Q: What does r²SCAN-L give for intermetallic ScPt6Ag [P4/mmm, No. 123]?
A: The cell volume per atom is 16.1 Å³/atom.

Q: What does r²SCAN+rVV10 give for HfZrTiVS8 [P2/m, No. 10]?
A: The cell volume per atom is 20.5 Å³/atom.

Q: What does r²SCAN+D3(BJ) give for NbWS2Se2 [Pm, No. 6]?
A: The cell volume per atom is 20.0 Å³/atom.

Q: What does DFT (PBEsol) give for silver phosphide (Ag3P11) [Cm, No. 8] (-3% biaxial strain parallel to (001))?
A: The cell volume per atom is 19.2 Å³/atom.
As measured, unstrained Ag3P11 (Cm) has a volume of 20.31 Å³/atom (diffraction).

Q: What does TM give for C7Si [P-4m2, No. 115]?
A: The cell volume per atom is 6.7 Å³/atom.

Q: What does DFT (r2SCAN) give for Sc6BC [P2/m, No. 10] (+0.8% biaxial strain parallel to (001))?
A: The cell volume per atom is 20.9 Å³/atom.

Task: estimate the EAM (force field) result for intermetallic TaTiCo6 [Pmm2, No. 25] (-2% biaxial strain parallel to (001)).
Answer: cell volume per atom 12.2 Å³/atom

Q: What does DFT (PBEsol) give for thallium gallium aluminum antimonide (Tl3GaAlSb5) [Imm2, No. 44] (+0.8% biaxial strain parallel to (010))?
A: The cell volume per atom is 33.7 Å³/atom.